First-principles data

crystal  space group  system  functional  remark  highest zone-center phonon frequency [cm⁻¹]  observed
GeSi3  No. 115  -1.5% equibiaxial strain in (100)  GFN1-xTB (tight binding)  without LO-TO splitting  459  Si0.75Ge0.25 (diamond-type random alloy, Fd-3m): highest zone-centre phonon = 502 cm⁻¹ (film, 300 K, Raman scattering)
Ga2TeSe  R3m  -  DFT-LDA  without LO-TO splitting  295  -
Y2RhZn  No. 123  -1.5% equibiaxial strain in (001)  GGA-PBE  without LO-TO splitting  174  -
zinc silicon nitride (ZnSiN2)  No. 156  external pressure of 9 GPa  GGA-PBE  without LO-TO splitting  1028  -
Y4Bi2NbSbS14  No. 12  -  SevenNet-0 (machine-learned potential)  without LO-TO splitting  376  -
tetragonal PTO  No. 99  ε_[001] = -1.5%, uniaxial  GGA-PBE  without LO-TO splitting  744  unstrained PbTiO3 (tetragonal perovskite, P4mm): highest zone-centre phonon = 626.8 cm⁻¹ (ceramic, 300 K, unpolarised Raman)
InGaAl2O6  No. 146  -  GGA-PBE  without LO-TO splitting  665  -
HgZnSe2  No. 160  -  r²SCAN  without LO-TO splitting  210  -
Lu3Si2F  P-4m2  -  PET-MAD-S 1.6 (machine-learned potential)  doubtful: it relaxed to a cell whose proportions differ from the given one's by over 8%; without LO-TO splitting  360  -
Pb2SSe  No. 166  +4.5% biaxial strain in (0001), no Poisson relaxation  GGA-PBEsol  without LO-TO splitting  166  -
YCd4SbO4  P4/mmm  -  PET-OMAD-S (machine-learned potential)  without LO-TO splitting  454  -
CuAu-ordered AgInSe2  P-4m2  +1.5% biaxial strain in the (110) plane  GGA-PBEsol  without LO-TO splitting  205  unstrained AgInSe2 (I-42d): highest zone-centre phonon = 219 cm⁻¹ (single crystal, polarised far-infrared reflectivity at room temperature)
stishovite (SiO2)  P42/mnm  at 3 GPa  GGA-PBE  without LO-TO splitting  919  SiO2 (P42/mnm) at ambient pressure: highest zone-centre phonon = 966.2 cm⁻¹ (Raman)
AlInGa2O6  R3  -  MACE-MPA-0 (machine-learned potential)  without LO-TO splitting  650  -
β-Si3N4  P63/m  +1% uniaxial strain along [0001]  GGA-PBEsol  without LO-TO splitting  1031  unstrained Si3N4 (P63/m): highest zone-centre phonon = 1047 cm⁻¹ (Raman)
LaPd2Si3  No. 191  lattice parameters set to LaPd2Ga3 values  PET-OMat-S (machine-learned potential)  without LO-TO splitting  275  -